First-principles data

| Compound | Space group | Theory | Result | measured |
|---|---|---|---|---|
| orthorhombic LuPt | Pnma | r2SCAN meta-GGA | net magnetic moment μ 0.00 μ_B/atom | - |
| orthorhombic Os2O3Cl2 | Pmmm | r2SCAN meta-GGA | mass density 5.65 g/cc; ΔE vs. competing phases 157 meV atom⁻¹; E_coh 4.69 eV/atom; density of states at the Fermi level 0.21 per eV per atom | - |
| half-Heusler ScRhTe | - | r²SCAN+rVV10 | volume 20.4 Å3/atom | - |
| Li8CuN3 | P6/mmm | r²SCAN+rVV10 | effective hole mass mh* along the direction of largest mass 3.08 m0; energy separation between the highest and second-highest valence bands at the VBM k-point 0.00 eV; smallest vertical gap to the next band up among states near the conduction band edge 1.28 eV; closest approach in energy of the top valence band to the next lower band around the VBM 0.00 eV; max(⟨me*⟩, ⟨mh*⟩) 1.17 m0; contrast between the preferred directions of electrons and holes 3.9 | - |
| tetragonal NaLiZnTe2 | I-4m2 | HSE06 hybrid DFT | theoretical bandgap 2.04 eV | - |
| rhombohedral Hg2InNbF6 | R-3m | r²SCAN+rVV10 | formation energy from the elements -2.38 eV/atom | - |
| NH4GeI3 | R3m | rev-vdW-DF2 | mass density 3.74 g/cc; ΔE vs. competing phases 46 meV atom⁻¹ | - |
| orthorhombic BiIBr2 | Pnma | r²SCAN+D3 | formation energy from the elements -0.68 eV/atom | - |
| trigonal Hf2TiS6 | P-31m | r²SCAN+rVV10 | formation energy from the elements -1.70 eV/atom | - |
| Zn4TeS3 | I-42m | r2SCAN meta-GGA | net magnetic moment μ 0.00 μ_B/atom | - |
| tetragonal NaMnAs | P4/nmm | r2SCAN meta-GGA | effective hole mass mh* along the direction of largest mass 10.77 m0; energy separation between the highest and second-highest valence bands at the VBM k-point 0.00 eV; smallest vertical gap to the next band up among states near the conduction band edge 0.00 eV; closest approach in energy of the top valence band to the next lower band around the VBM 0.00 eV | - |
| rhombohedral thallium monotelluride (TlTe) | R-3m | r²SCAN+rVV10 | volume 37.2 Å3/atom | TlTe (I4/mcm): volume 32.37 Å³/atom (diffraction) |
| trigonal Sr3Mg2Cu2P4 | P-3m1 | DFT (PBE) | formation energy from the elements -0.90 eV/atom | - |
| trigonal Cd2ZnGe3O9 | P-3 | DD-r²SCANH with spin-orbit coupling | bandgap difference (lowest direct − fundamental, DD-r2SCANH) 0.15 eV | - |
| orthorhombic Ni2Bi6I3 | Imm2 | r²SCAN+rVV10 | mass density 7.62 g/cc; ΔE vs. competing phases 76 meV atom⁻¹; E_coh 2.80 eV/atom; density of states at the Fermi level 0.48 per eV per atom | - |
| trigonal BaGaGeH | P3m1 | HSE06 hybrid DFT | theoretical bandgap 0.87 eV | - |